{"compound": "Li6Bi2O7", "space_group": "P2_1/c", "method": "r2SCAN", "compression modulus [GPa]": 87}
{"compound": "In2V2O7", "space_group": "Fd-3m", "system": "(211) facet", "method": "r2SCAN", "remark": "perhaps lowered by a distortion", "E_surf [J m⁻²]": 0.83}
{"compound": "SnO", "space_group": "Pmn2_1", "system": "scheme: MBD-FI, parts: layers", "method": "HSE06+MBD-FI (on r2SCAN+rVV10's structures)", "HSE06+MBD-FI exfoliation energy [meV Å⁻²]": 24.7}
{"compound": "HfMoN2", "space_group": "Pnma", "method": "a search for surface states (r2SCAN, from the crystal's gap and with no slab)", "remark": "with no slab calculated", "calculated surface E_g with a semi-local functional [eV]": 0.00}
{"compound": "Cu2CdGeTe4", "space_group": "I-42m", "method": "r2SCAN+rVV10, for its lowest face", "surface formation energy per unit area [J m⁻²]": 0.45, "E_vac − E_VBM for this surface [eV]": 4.83}
{"compound": "La4Ti9Si4O30", "space_group": "C2/m", "method": "r2SCAN", "enthalpy of formation [eV atom⁻¹]": -3.39}
{"compound": "WZn15Sn16As24N8", "space_group": "P1", "method": "r2SCAN", "net magnetization [μB/atom]": 0.00}
{"compound": "Fe64RhSi63", "space_group": "Pm-3m", "method": "r2SCAN", "theoretical density [g/cm³]": 6.94, "energy relative to competing phases [meV atom⁻¹]": 27, "cohesive energy per atom [eV atom⁻¹]": 4.93, "density of states at the Fermi energy [per eV per atom]": 0.14}
{"compound": "SrPbLa8Si6O26", "space_group": "P3", "method": "an optimally tuned hybrid (PBE-based)", "tuned percentage of short-range HF exchange [%]": 25.2, "Wannier spread Ω of the orbital used for tuning [Å²]": 1.24}
{"compound": "InGa2N3", "space_group": "Cmc2_1", "method": "r2SCAN", "enthalpy of formation [eV atom⁻¹]": -0.46}
{"compound": "GdTiO3Cl", "space_group": "C2/m", "method": "r2SCAN+U", "remark": "the magnetic order is undecided", "maximum local magnetic moment [μB]": 6.82, "J_s [T]": 0.00, "energy by which FM order is favored over the best competing order [meV per magnetic atom]": 0.0}
{"compound": "CaMgSi2O6 diopside", "method": "G0W0@r2SCAN", "G0W0 onset of fast impact ionisation for electrons [eV]": 14.0, "G0W0 onset of fast hole-initiated impact ionisation [eV]": 17.2, "G0W0 electron lifetime at 15 eV above the CBM [fs]": 4.83, "calculated G0W0 quasiparticle gap used in the ionisation rate calculation [eV]": 8.54}
{"compound": "Ba7CdAs16S32", "space_group": "P1", "method": "HSEsol", "enthalpy of formation [eV atom⁻¹]": -0.73}
{"compound": "chalcopyrite AgGaS2", "space_group": "I-42d", "method": "r2SCAN+rVV10", "rigidity modulus [GPa]": 18, "Young modulus [GPa]": 51, "expt.": "shear modulus = 19 GPa, Young's modulus = 52 GPa"}
{"compound": "UMoC2", "space_group": "Pnma", "method": "PBEsol", "atomic volume [Å3/atom]": 12.2, "expt.": "volume = 12.54 Å³/atom (diffraction)"}
{"compound": "YWN2", "space_group": "Pnma", "method": "r2SCAN", "atomic volume [Å3/atom]": 12.0}